Simulation summary

1. Bi2TlO4F (C2/m): r²SCAN (remark: without LO-TO splitting) highest phonon wavenumber at q = 0 (without LO–TO splitting) 480 cm⁻¹
2. Cs3SeO4H (P-43m): SG4 volume per atom 25.4 Å^3/atom
3. InAlWO6 (P-31c), (0001) in-plane biaxial strain of +2%: r²SCAN volume per atom 11.2 Å^3/atom
4. BaSrAuZn (R3m): vdW-DF-cx volume per atom 35.4 Å^3/atom
5. LuRbO2 (R-3m): DD-RSH-CAM calculated Eg 3.15 eV
6. HgY (Pm-3m): PET-OMAD-S (machine-learned potential) volume per atom 24.6 Å^3/atom [experiment: volume 24.96 Å³/atom (diffraction)]
7. InB4P3As2 (R3m), under 1.5 GPa pressure: TASK electronic density of states near the Fermi level (within about 0.2 eV) 0.136 states/eV per atom
8. B-Ta2O5 (C2/c), -0.5% biaxial strain in the (001) plane: r²SCAN unit-cell parameter a 12.76 Å, lattice constant b 4.843 Å, c-axis length 5.555 Å, density 8.807 g/cm^3, average nearest-neighbor distance ⟨dNN⟩ 1.888 Å, shortest O nearest-neighbour distance 1.835 Å [experiment: Ta2O5 (C2/c): a = 12.785, b = 4.854, c = 5.528 Å (X-ray powder diffraction, on the paper's own axes); unstrained Ta2O5 (β, orthorhombic): density 8.18 g/cm³]
9. CoNi3 (C2/m): HSE03 (remark: doubtful: the cell isn't fully relaxed) calculated Eg 0.00 eV
10. silicon dioxide (Cc): r²SCAN unit-cell parameter a 5.053 Å, lattice constant b 8.626 Å, c-axis length 8.292 Å, density 2.209 g/cm^3, average nearest-neighbor distance ⟨dNN⟩ 1.608 Å, β angle of the conventional unit cell 91.88 ° [experiment: a = 18.54, b = 4.99, c = 23.83 Å (X-ray diffraction, on the paper's own axes), density 2.3 g/cm³ (tridymite)]
11. CsKAuP (Ama2): DD-r²SCANH+SOC calculated lowest direct band-gap energy E_dir 1.986 eV
12. In4NPAs2 (R3m): SevenNet-0 (machine-learned potential) lowest Γ-point phonon frequency excluding acoustic modes (imaginary reported as negative) 23.21 cm⁻¹
13. HgInF5 (Cmcm): PET-MAD-S 1.6 (machine-learned potential) volume per atom 14.5 Å^3/atom
14. In2Al3As2Sb3 (R3m): SevenNet-0 (machine-learned potential) volume per atom 29.9 Å^3/atom
15. yttrium disilicide (P6/mmm), +2.4% [0001]/[1-100] shear strain: r²SCAN (remark: without LO-TO splitting) highest phonon wavenumber at q = 0 (without LO–TO splitting) 405 cm⁻¹
16. Cs2KInCl6 (R-3): PBEsol (remark: doubtful: the cell and its end members may not have kept one structure) enthalpy of mixing ΔH_mix from the R-3 end members K3InCl6 and Cs3InCl6 -21.08 meV per atom
17. TaMnIrAl (F-43m): LAK calculated Eg 0.55 eV
18. La4TeSe3At4 (Cm): r²SCAN+D3(BJ) formation enthalpy -2.00 eV per atom
19. Mg2V2I3Br5 (Cm): HSE06+D3(BJ) (remark: not the ground state) total magnetic moment per atom 0.50 Bohr magnetons per atom
20. Sr3InO (Pm-3m): HSE06 lowest Γ-point phonon frequency excluding acoustic modes (imaginary reported as negative) 87.90 cm⁻¹
21. Ta3NbW2 (P4/mmm): PBEsol lowest Γ-point phonon frequency excluding acoustic modes (imaginary reported as negative) 65.21 cm⁻¹
22. chlorosilane (Cmc21), under 4 GPa pressure: rVV10 lowest Γ-point phonon frequency excluding acoustic modes (imaginary reported as negative) 72.29 cm⁻¹
23. HgHf2Ti (P4/mmm), on the lattice of MgHf2Ti: LDA (remark: doubtful) electronic density of states near the Fermi level (within about 0.2 eV) 0.766 states/eV per atom
24. fluorite-type nickel disilicide, (001) in-plane biaxial strain of +2%: PBEsol electrical resistivity at 300 K 10.9 uOhm cm [experiment: unstrained NiSi2 (Fm-3m): resistivity 50 μΩ cm (295 K)]
25. Sb2S2Te (R-3m): optB86b-vdW volume per atom 26.9 Å^3/atom
26. CaAl2C2 (P-3m1), under 8 GPa pressure: PET-OMat-S+D3(BJ) (machine-learned potential) volume per atom 12.1 Å^3/atom
27. Li2CdGeSe2Te2 (Fmm2), (010) in-plane biaxial strain of +2%: HSE06 unit-cell parameter a 8.566 Å, lattice constant b 8.627 Å, density 4.456 g/cm^3, average nearest-neighbor distance ⟨dNN⟩ 2.531 Å, shortest Cd nearest-neighbour distance 2.770 Å, maximum first-shell Cd–neighbour separation r_max 2.821 Å
28. AgCuAl2Te4 (I-42m): PBEsol (remark: doubtful) direction-averaged optical dielectric constant 10.12, long-wavelength refractive index n∞ averaged over polarisation directions 3.182
29. Sr3Ag2Mg2P4 (P-3m1), (10-10) in-plane biaxial strain of +2%: r²SCAN energy relative to the unstrained structure 6.807 meV per atom, direction-averaged in-plane stress σip (positive for tension) 2.259 GPa
30. LiYNiSi (F-43m), on the lattice of LiYPdSi: TASK calculated Eg 0.73 eV
31. La3Y3In2GaGe3 (C2): PBEsol formation enthalpy -0.71 eV per atom
32. DyRuSi3 (I4mm): PBEsol calculated Eg 0.00 eV